[GGA-PBEsol] orthorhombic ZnBi(001) surface in Pbca, t_film = 8.3 Å: ionisation energy = 4.11 eV
[PBE+D3] 2H-SnS₂, 2D sheet, 1-layer-thick film: ionisation energy = 6.78 eV; vs experiment: SnS2 (P-3m1): ionisation energy 6.44 eV (single crystal, 300 K, slight surface contamination, possible band bending, XPS)
[HSE06@PBE] beta-PbO in Pbcm, 2D sheet, 1-layer-thick film: ionisation energy = 5.69 eV
[HSE06@PBE] zircon-type YAsO₄(110) surface in I4₁/amd, t_film = 5.0 Å: ionisation energy = 8.88 eV
[LDA] K2PtCl6-type Rb₂TiCl₆(111) surface, t_film = 5.7 Å: ionisation energy = 6.95 eV
[PBE0@PBE] zincite (ZnO), (101̄0) facet, t_film = 14.2 Å: ionisation energy = 7.77 eV; vs experiment: ionisation energy 8 eV ((10-10) face)
[GGA-PBE] rhombohedral GaAlNAs(112̄0) surface in R3m, t_film = 5.3 Å: ionisation energy = 4.81 eV
[LDA] BP in P63/mmc, sheet, 2 layers: ionisation energy = 5.35 eV